MgZnO2 [#160]; GW (G0W0 from PBE); calculated band gap 3.43 eV [experimental value: MgZnO2 (alloy, P63mc): band gap = 4.5 eV (film)]
Cu3Au-type MnPd3; DFT-PBEsol; density 10.85 g/cm³; mean distance to the nearest neighbour 2.725 Å; lattice constant a 3.854 Å; mean distance from the Pd site to its 12 nearest neighbours 2.725 Å
GeSn5N8 [#216]; DFT-PBEsol; density 7.290 g/cm³; mean distance to the nearest neighbour 2.055 Å; lattice constant a 8.917 Å; mean distance from the Sn site to its first shell of neighbours 2.165 Å
Sr2TiSnO6 [#83], -0.75% biaxial strain in the (110) plane; DFT-PBE; mean electron effective mass 0.45 electron masses
HZO [#50], +2% biaxial strain in the (100) plane; DFT-PBE; calculated smallest direct gap 4.301 eV
BaSrHf2O6 [#123]; DFT-PBE; mean electron effective mass 0.49 electron masses
RbMg2AsS [#119]; PBE+D3(BJ)+U; mean electron effective mass 0.17 electron masses
TaWC [#156]; DFT-PBE; volume 13.3 Å³ per atom